When TiSn<sub>3</sub>S<sub>4</sub>Se<sub>4</sub> (space group Cm) (uniaxial [100] strain of +3%) is calculated with HSE06, the computed smallest direct gap is 0.783 eV.

We ran HSE06 on Cu2InAlS4 (space group P-3m1) and found that its computed smallest direct gap is 2.355 eV.

When KAgTe (space group P4/nmm) (uniaxial [100] strain of +1.5%) is calculated with PBE, the computed smallest direct gap is 0.817 eV.

We ran HSE03 on Mg<sub>3</sub>Zn<sub>5</sub>O<sub>8</sub> (space group P3m1) (P3m1-ordered, unlike-pair fraction 38%) and found that its computed smallest direct gap is 2.795 eV.

We ran r²SCAN on orthorhombic tridymite (SiO2) (space group C2221) (+3% biaxial strain in the (100) plane) and found that its computed smallest direct gap is 5.968 eV. As measured, unstrained SiO2 (P42/mnm) has an optical gap of 8.75 eV (single crystal, 290 K, optical absorption threshold).

We ran HSE06@PBE on Sn<sub>2</sub>PbZrO<sub>6</sub> (space group Fm-3m) and found that its computed smallest direct gap is 2.859 eV.

We ran r²SCAN on K<sub>2</sub>TaNbO<sub>6</sub> (space group R3m) and found that its computed smallest direct gap is 2.330 eV.

We ran PBEsol on Sc2GaAlO6 (space group R3) and found that its computed smallest direct gap is 4.766 eV.

We ran HSE06@PBE on a sheet of SnGeBi4Te8 and found that its computed smallest direct gap is 1.286 eV.

When Cs<sub>3</sub>Na<sub>2</sub>Cl<sub>5</sub> (space group P4/mmm) is calculated with LDA, the computed smallest direct gap is 4.055 eV.

We ran HSE06@PBE on Li2TaNbO6 (space group R3) (at 12 GPa) and found that its computed smallest direct gap is 5.957 eV.

We ran LDA on CuAu-ordered GaAlN<sub>2</sub> (space group P-4m2) and found that its computed smallest direct gap is 3.034 eV.

We ran GW (G₀W₀@PBE) on cubic GaN (uniaxial [001] strain of +2.25%, laterally clamped) and found that its computed smallest direct gap is 2.183 eV. Measurements on unstrained GaN (cubic, F-43m) find a band gap of 3.3 eV.

When wurtzite GaP is calculated with HSE06@PBE, the computed smallest direct gap is 2.030 eV. As measured, GaP (P63mc) has a band gap of 2.19 eV (nanostructure, film, 10 K, photoluminescence excitation).

When ZnPbO<sub>2</sub> (space group P4mm) (uniaxial [110] strain of -0.8%) is calculated with rev-vdW-DF2, the computed smallest direct gap is 1.796 eV.

When In<sub>3</sub>GaN<sub>4</sub> (space group P3m1) (+1.5% biaxial strain in (0001), no Poisson relaxation) is calculated with HSE06, the computed smallest direct gap is 0.920 eV.

When AlIn<sub>3</sub>O<sub>6</sub> (space group R3) (-1.6% (11-20) biaxial strain) is calculated with PBE, the computed smallest direct gap is 1.741 eV.

When Ge<sub>9</sub>Si (space group R3m) (-3.6% (0001) biaxial strain) is calculated with HSE06, the computed smallest direct gap is 1.216 eV.

We ran LDA on TiO2 (space group Pbcn) (on the lattice of GeO2) and found that its computed smallest direct gap is 2.606 eV. In experiments on unstrained TiO2 (anatase, I41/amd), the smallest direct gap is 3.5 eV.

When InAlMgO<sub>4</sub> (space group R3m) is calculated with HSE06, the computed smallest direct gap is 4.262 eV.

When wurtzite SiGe (space group P6<sub>3</sub>mc) is calculated with PBE, the computed smallest direct gap is 0.477 eV.

When CdZnSe<sub>2</sub> (space group R3m) is calculated with LDA, the computed smallest direct gap is 0.727 eV. Experimentally, CdZnSe2 (alloy, F-43m) has a band gap of 2.1 eV (experimental value quoted from Adachi's 2009 compilation).

When monoclinic HfO<sub>2</sub> (space group P2<sub>1</sub>/c) (-1% (010) biaxial strain) is calculated with r²SCAN, the computed smallest direct gap is 4.687 eV. When unstrained HfO2 (monoclinic, P21/c) is measured, the smallest direct gap is 5.61 eV (powder, 300 K, diffuse reflectance).

When SnGeO<sub>4</sub> (space group I4<sub>1</sub>/a) is calculated with PBEsol, the computed smallest direct gap is 1.231 eV.

We ran optB88-vdW on Ba<sub>3</sub>Ti<sub>2</sub>ZrO<sub>9</sub> (space group Cmmm) and found that its computed smallest direct gap is 2.207 eV.

When Pb<sub>2</sub>HfZrO<sub>6</sub> (space group I4mm) (+2% biaxial strain in (110), no Poisson relaxation) is calculated with PW91, the computed smallest direct gap is 2.689 eV.

When Rb<sub>2</sub>FBr (space group P4/mbm) (external pressure of 4 GPa) is calculated with PBE, the computed smallest direct gap is 4.291 eV.

When ScInGa<sub>2</sub>O<sub>6</sub> (space group P3m1) (external pressure of 4 GPa) is calculated with GW (G₀W₀@PBE), the computed smallest direct gap is 3.559 eV.

We ran PBE on 6H-SiC (space group P6<sub>3</sub>mc) and found that its computed smallest direct gap is 3.137 eV. In experiments on SiC (3C, F-43m), the smallest direct gap is 6.0 eV (298 K).

When HfSi<sub>5</sub>N<sub>8</sub> (space group R-3m) is calculated with HSE06@PBE, the computed smallest direct gap is 3.265 eV.

When In<sub>2</sub>Ga<sub>2</sub>Al<sub>3</sub>P<sub>7</sub> (space group I-4m2) (uniaxial [001] strain of -3%) is calculated with PBEsol, the computed smallest direct gap is 1.339 eV.

We ran HSE06@PBE on BeBr<sub>2</sub> (space group Ibam) (uniaxial [001] strain of -2.4%) and found that its computed smallest direct gap is 6.664 eV.